PBEsol run on ZnGa2SeS3 in Cm finished: formation energy = -0.72 eV per atom
r2SCAN run on ordered Ga0.25Al0.75As0.5P0.25Sb0.25 in Cm finished: formation energy = -0.49 eV per atom
r2SCAN run on Ba3Eu3Ca2Mg4 in I4/mmm (remark: not the ground state) finished: formation energy = -0.02 eV per atom
r2SCAN run on SbInF6 in R-3 finished: formation energy = -2.55 eV per atom
PBEsol run on Ca2La4Hf2ON in I4/mmm finished: formation energy = -0.59 eV per atom
HSE06 run on Hf2SnBiSb2 in Cm finished: formation energy = -0.35 eV per atom
r2SCAN+SOC run on SrPdF6 in Fm-3m finished: formation energy = -2.52 eV per atom
PBEsol run on VPd5Zn in P4/mmm finished: formation energy = -0.25 eV per atom
r2SCAN run on ZrGe5O3 in P31m finished: formation energy = -0.62 eV per atom
PBEsol run on Sc3As2Se in Immm finished: formation energy = -1.56 eV per atom
r2SCAN+rVV10 run on Rb2SnAs2 in Ibam finished: formation energy = -0.55 eV per atom
PBEsol run on Pb2OSe in I-42d finished: formation energy = -0.57 eV per atom
PBEsol run on MgCu2GeTe4 in I-42m finished: formation energy = -0.23 eV per atom
LDA run on Tl2ZrBr6 in R-3 finished: formation energy = -1.44 eV per atom
HSE06 run on ordered Cd0.4Zn0.6S0.6Se0.4 in R3m finished: formation energy = -0.82 eV per atom
r2SCAN+SOC run on La2Ge2S in R-3m finished: formation energy = -1.42 eV per atom
PBEsol run on ordered Cs1.5Na0.5MoO4 in P-3m1 finished: formation energy = -2.14 eV per atom; vs lab value: formation enthalpy -3000 kJ/mol for Cs3Na(MoO4)2 (glaserite type, powder, 298.15 K, solution calorimetry in 2 M HNO3)
LDA run on In2AlBi3 in Cm finished: formation energy = 0.07 eV per atom
LDA run on ordered Cs0.5Rb0.5Cl in P4/mmm finished: formation energy = -2.31 eV per atom
HSE06 run on Cs2TeF4Br2 in I4/mmm finished: formation energy = -2.07 eV per atom
SevenNet-0 (machine-learned potential) run on W3Ge4 in I4/mmm finished: formation energy = 0.01 eV per atom
r2SCAN run on Sc2CoRu2Ir in C2/m finished: formation energy = -0.52 eV per atom
WC run on Ba4SnSiO8 in Pm (remark: doubtful: it includes the strain energy of another functional's geometry) finished: formation energy = -2.59 eV per atom
rSCAN run on Sc2O2Se in P-3m1 (remark: doubtful: it includes the strain energy of another functional's geometry) finished: formation energy = -3.24 eV per atom